| Crystal | Space group | System | Theory | Remark | Result | measured |
|---|---|---|---|---|---|---|
| Hf2Se | P63/mmc, no. 194 | - | BEEF-vdW | - | DOS within ~0.2 eV of E_F 0.382 states/eV per atom | - |
| Y2PTe | R-3m, no. 166 | - | PBEsol | - | bulk modulus 79 GPa | - |
| Cs2Li2SeTe | P4mm | - | r2SCAN | - | ρ 4.179 g/cc; mean nearest-neighbour (NN) spacing 3.075 angstrom; unit-cell edge length a 4.862 angstrom; c lattice constant 8.174 angstrom; average distance from the Cs site to its first coordination shell 3.856 angstrom | - |
| Ta3Nb5Mo4 | I4/mmm, no. 139 | - | r2SCAN | - | DOS within ~0.4 eV of E_F 0.924 states/eV per atom; maximum zone-centre phonon frequency ω_max of the modelled cell 245.7 cm-1; formation energy referenced to the P4/mmm phases of Ta2Mo and Nb2Mo 3.823 meV/atom | - |
| Ca4BaTe5 | I4/mmm | - | PBEsol | - | Debye temperature (elastic) 226.3 K | - |
| GaB2As2Sb | I-4m2 | - | PBEsol | - | V/N 17.9 Å^3/atom | - |
| Ca5MgTe6 | P31m | - | optB88-vdW | - | calculated energy gap 2.15 eV | - |
| Sc2InGa2N5 | C2/m, no. 12 | - | PBEsol | - | Voigt–Reuss–Hill shear modulus 114.6 GPa; polycrystalline Young's modulus (Hill) 288.8 GPa; Poisson's ratio (Voigt–Reuss–Hill average) 0.260; longitudinal wave velocity of the polycrystalline aggregate 7.444 km/s; transverse elastic wave velocity in the polycrystal 4.239 km/s | - |
| Fe9Ge | C2/m, no. 12 | at 5 GPa | PBEsol | without LO-TO splitting | maximum zone-center phonon frequency (no LO-TO splitting) 326 cm-1 | - |
| Ca2Pt5AuAl4 | Cmmm, no. 65 | +1.5% uniaxial strain along [001] | HSE06 | - | tension-positive uniaxial stress 3.432 GPa | - |
| Ba3Sc2Cu2O5Te2 | I4/mmm | - | PBEsol | - | formation enthalpy -2.38 eV atom⁻¹ | - |
| open-framework Si (Si24) | Cmcm | +0.5% biaxial strain in the (010) plane | HSE06 | - | unit-cell edge length a 3.848 angstrom; unit cell dimension b 10.67 angstrom; c lattice constant 12.75 angstrom; ρ 2.138 g/cc; mean nearest-neighbour (NN) spacing 2.343 angstrom; min. Si–1NN distance 2.335 angstrom | Si (Cmcm): a = 3.818, b = 10.692, c = 12.637 Å (powder X-ray diffraction, on the paper's own axes); unstrained Si (Si24, Cmcm): density 2.163 g/cm³ |
| Hf2RuTiO8 | Cmmm, no. 65 | - | N12 | - | DOS within ~0.4 eV of E_F 0.279 states/eV per atom; spin polarization near the Fermi level -91.19 %; maximum local spin moment 1.401 μB | - |
| Al4N3P | P-43m, no. 215 | +2.25% biaxial strain in the (001) plane | r2SCAN | without LO-TO splitting | maximum zone-center phonon frequency (no LO-TO splitting) 592 cm-1 | - |
| Al2O3 | Cmc21, no. 36 | +2% biaxial strain in the (001) plane | LDA | - | calculated energy gap 4.02 eV | unstrained Al2O3 (α, corundum, R-3c): band gap 8.75 eV |
| TaMnFeSn | F-43m, no. 216 | - | HSE06 | - | calculated energy gap 1.34 eV | - |
| SrRh2Sn2 | Fmmm, no. 69 | - | HSE06 | - | calculated energy gap 0.00 eV | - |
| CdCo2P2 | I4/mmm, no. 139 | - | PBEsol | - | DOS within ~0.2 eV of E_F 0.607 states/eV per atom | - |
| Sb2O2Se | I4/mmm, no. 139 | - | LDA | doubtful: the gap is so narrow that the bands may be crossed or inverted | calculated E_g^dir 0.965 eV | - |
| Hg3SSeTe | Imm2, no. 44 | - | PET-OMat-S (machine-learned potential) | without LO-TO splitting | maximum zone-center phonon frequency (no LO-TO splitting) 200 cm-1 | - |
| black P | - | - | HSE06+D3(BJ) | - | DOS within ~0.2 eV of E_F 0.017 states/eV per atom | - |
| W2NiAl3 | R-3m, no. 166 | -3% uniaxial strain along [0001] | r2SCAN | without LO-TO splitting | maximum zone-center phonon frequency (no LO-TO splitting) 599 cm-1 | - |
| AlLa2 | P4/mmm | - | HSE06 | - | calculated energy gap 0.00 eV | - |
| CaSnTe2 | R-3m | - | PBEsol | - | formation enthalpy -0.92 eV atom⁻¹ | - |
| Mo3SSe2Te3 | P3m1, no. 156 | - | rVV10 | - | calculated energy gap 0.00 eV | - |
| Ga2Al3As5 | R3m, no. 160 | on the lattice of Ga2Al3P5 | rev-vdW-DF2 | - | calculated energy gap 1.08 eV | - |
| CsAcSe2 | P63/mmc, no. 194 | - | PBEsol | without LO-TO splitting | maximum zone-center phonon frequency (no LO-TO splitting) 164 cm-1 | - |
| Ga4PNSb2 | Pmm2 | - | SevenNet-0 (machine-learned potential) | doubtful: it relaxed to a cell whose proportions differ from the given one's by over 8% | formation enthalpy -0.07 eV atom⁻¹ | - |
| YZrZn4 | F-43m, no. 216 | - | HSE06 | - | calculated energy gap 0.00 eV | - |
| A15 V3Pt | - | +0.8% biaxial strain in the (001) plane | HSE06 | - | calculated energy gap 0.00 eV | unstrained V3Pt (A15, Pm-3n): band gap 0 eV (a metal, no gap) |
| VCu3 | Pm-3m, no. 221 | - | HSE06 | - | calculated energy gap 0.00 eV | - |
| KTlI2 | R3m | +4.5% uniaxial strain along [11-20] | SG4 | - | softest optical mode frequency at q = 0 (negative if unstable) 37.70 cm-1; relative permittivity ε_r (electronic contribution, averaged over directions) 4.029; mean long-wavelength refractive index 2.007 | - |